Simulation summary

formula & space group & case & functional & remark & calculated energy band gap [eV] & experiment \\
\hline
monoclinic GaTe & C2/m & sheet, 2 layers & PBE0@PBE & - & 2.4 & GaTe (C2/m): band gap 1.67 eV (nanostructure, 4 layers, room-temperature photoluminescence peak) \\
(110)-oriented TiFe surface & Pm$\bar{3}$m & film thickness 4.1 Å & r2SCAN+rVV10 & - & 0.0 & bulk TiFe (CsCl type, Pm-3m): band gap 0 eV (a metal, no gap) \\
(11$\bar{2}$0)-oriented hexagonal zinc telluride surface & P6$_3$mc & film thickness 6.4 Å & HSE06@PBE & - & 2.7 & ZnTe (P63mc): optical gap 3.13 eV (nanostructure, 1.5 nm, (11-20) face, UV-Vis absorption) \\
corundum (aluminum(III) oxide) & - & - & PBE0@PBE & - & 8.5 & band gap 9.0 eV (sapphire) \\
HgMg$_2$Se$_3$ & Imm2 & - & PBEsol & - & 1.2 & - \\
(100)-oriented orthorhombic magnesium silicon nitride surface & Pna2$_1$ & film thickness 7.9 Å & PBEsol & - & 2.2 & bulk MgSiN2 (Pna21): band gap 5.6 eV (X-ray emission and absorption) \\
InGaSbAs & R3m & (11-20) surface, 8.6 Å film & vdW-DF2 & - & 0.8 & - \\
InGa2AlS6 & Cm & sheet, 2 layers & HSE06@PBE & doubtful: the k-points may have missed a band edge, or a crossing of bands & 1.9 & - \\
MgCdZn2O4 & Cm & (010) surface, 6.6 Å film & PBEsol & - & 1.4 & - \\
(101)-oriented nickel sulphide surface & P4$_2$/mmc & film thickness 8.5 Å & LDA & doubtful: the gap is so narrow that the bands may be crossed or inverted & 0.1 & bulk NiS (hexagonal NiAs-type, low-temperature phase, P63/mmc): band gap 0.15 eV (single crystal, optical reflectivity) \\
Pb3SSeTe & I4mm & - & HSE06 & - & 0.6 & - \\
(001)-oriented rock-salt magnesium monosulfide surface & Fm$\bar{3}$m & film thickness 10.4 Å & HSE06@PBE & - & 4.0 & - \\
(001)-oriented Al$_4$GeO$_8$ surface & C2/m & film thickness 7.6 Å & HSE06@PBE & - & 3.7 & - \\
SnSi7 & R3 & - & HSE06 & - & 0.0 & - \\
Ge$_7$Si & C2/m & - & HSE06@PBE & - & 0.8 & - \\
(110)-oriented TaNiSi surface & F$\bar{4}$3m & film thickness 4.0 Å & PBE & - & 0.0 & - \\
MgCd$_2$ZnTeSe$_3$ & P1 & - & r2SCAN+D3(BJ) & - & 1.7 & - \\
(001)-oriented Ba$_2$ZnO$_3$ surface & C2/c & film thickness 6.2 Å & LDA & - & 2.3 & - \\
bismuth oxytelluride & I4/mmm & - & PW91 & - & 0.0 & - \\
SnSSe & P3m1 & ultrathin sheet, 4 ML & GLLB-SC & - & 1.4 & SnSSe (alloy, P-3m1): band gap 1.59 eV (nanostructure, diffuse reflectance) \\
In$_2$PAs & Cm & - & GW (G₀W₀@PBE) & - & 0.7 & - \\
(11$\bar{2}$0)-oriented Ga$_3$As$_2$Sb surface & P3m1 & film thickness 6.3 Å & AM05 & - & 0.3 & - \\
(001)-oriented cadmium monoantimonide surface & Pbca & film thickness 4.4 Å & LDA & - & 1.0 & bulk CdSb (Pbca): band gap 0.5 eV \\
(110)-oriented 3C-gallium monophosphide surface & - & film thickness 9.6 Å & HSE06@PBE & - & 1.6 & bulk GaP (F-43m): band gap 2.35 eV \\
GeBiInTe$_4$ & R3m & - & r2SCAN & - & 0.3 & - \\
Mg$_3$Cd$_2$O$_5$ & R$\bar{3}$m & - & HSE06 & - & 3.1 & - \\
zinc metal & - & (0001)-cut slab, ca. 7 Å thick, outermost zinc exchanged for silver & PBEsol+SOC & - & 0.0 & - \\
4H-SiC & P63mc & (10-10) surface, 10.7 Å film, hydrogen-capped & PBE0@PBE & - & 4.2 & bulk SiC (4H, P63mc): band gap 3.26 eV (below 5 K) \\
PdSe2 & Pa-3 & (010) surface, 12.5 Å film & LDA & - & 0.0 & bulk PdSe2 (Pbca): band gap 0.4 eV (powder, resistivity) \\
BiSb$_3$Se$_3$Te$_3$ & Cm & - & PBE0@PBE & doubtful: the step to a band edge, which was taken from another method's bands, may not hold here & 0.4 & - \\
LaCoSi & P4/nmm & (100) surface, 10.1 Å film & PBE & - & 0.0 & - \\
Ga$_4$AlP$_5$ & - & (100)-cut slab, parent-cubic {310} orientation, thickness of about 9 Å, with replacement of the outermost gallium by indium & PBE0@PBE & - & 2.6 & - \\